First-principles data

When Se4Ti11 in C2/m is calculated with r2SCAN meta-GGA, the maximum local moment m_max is 0.98 μ_B, the volume magnetization μ0M is 0.00 T and the magnitude of the spin polarization at the Fermi level is 0.00 %.

We ran r²SCAN+rVV10 on Fe(SCN)2 (iron(II) thiocyanate) in C2/m and found that its maximum local moment m_max is 3.22 μ_B, its volume magnetization μ0M is 0.00 T and its energy of the lowest non-ferromagnetic order relative to the ferromagnetic state is -15 meV per magnetic atom. Measurements on it find an ordered moment of 4.95 μB (for Fe, 10 K, neutron powder diffraction).

We ran r2SCAN meta-GGA on Hg3Mg8PdS12 in P1 and found that its maximum local moment m_max is 0.92 μ_B, its volume magnetization μ0M is 0.00 T and its energy of the lowest non-ferromagnetic order relative to the ferromagnetic state is -10 meV per magnetic atom.

When Bi3Fe4LaO12 in Pm is calculated with r²SCAN+U, the maximum local moment m_max is 3.94 μ_B, the volume magnetization μ0M is 0.00 T and the energy of the lowest non-ferromagnetic order relative to the ferromagnetic state is -207 meV per magnetic atom.

When SSc4 in R-3m is calculated with r2SCAN meta-GGA (remark: the magnetic order is undecided), the maximum local moment m_max is 0.54 μ_B, the volume magnetization μ0M is 0.00 T, the magnitude of the spin polarization at the Fermi level is 0.00 % and the energy of the lowest non-ferromagnetic order relative to the ferromagnetic state is -4 meV per magnetic atom.

We ran r²SCAN+U on C4Co4Na12O28P3Ta in P1 and found that its maximum local moment m_max is 2.61 μ_B, its volume magnetization μ0M is 0.00 T and its energy of the lowest non-ferromagnetic order relative to the ferromagnetic state is -3 meV per magnetic atom.

When AsCeO in I4/mmm is calculated with r2SCAN meta-GGA (remark: the magnetic order is undecided), the maximum local moment m_max is 0.69 μ_B, the volume magnetization μ0M is 0.14 T, the magnitude of the spin polarization at the Fermi level is 88 % and the energy of the lowest non-ferromagnetic order relative to the ferromagnetic state is 4 meV per magnetic atom.

We ran r2SCAN meta-GGA on Co2MnSn3 in Cmmm and found that its maximum local moment m_max is 3.32 μ_B, its volume magnetization μ0M is 0.00 T, its magnitude of the spin polarization at the Fermi level is 0.00 % and its energy of the lowest non-ferromagnetic order relative to the ferromagnetic state is -10 meV per magnetic atom.

We ran r²SCAN0 on MoO24Sc7Y8 in P-1 (remark: the magnetic order is undecided) and found that its maximum local moment m_max is 1.66 μ_B, its volume magnetization μ0M is 0.00 T and its energy of the lowest non-ferromagnetic order relative to the ferromagnetic state is -1 meV per magnetic atom.

We ran r²SCAN+U on LiO8Ti4V in C2/m (remark: the magnetic order is undecided) and found that its maximum local moment m_max is 2.13 μ_B, its volume magnetization μ0M is 0.08 T and its energy of the lowest non-ferromagnetic order relative to the ferromagnetic state is -84 meV per magnetic atom.

When Cu9O48Ta16 in Fmmm is calculated with r2SCAN meta-GGA (remark: the magnetic order is undecided), the maximum local moment m_max is 0.64 μ_B, the volume magnetization μ0M is 0.10 T, the magnitude of the spin polarization at the Fermi level is 100 % and the energy of the lowest non-ferromagnetic order relative to the ferromagnetic state is 2 meV per magnetic atom.

When SrUO3 in Pnma is calculated with r2SCAN meta-GGA, the maximum local moment m_max is 1.64 μ_B, the volume magnetization μ0M is 0.29 T and the energy of the lowest non-ferromagnetic order relative to the ferromagnetic state is 13 meV per magnetic atom.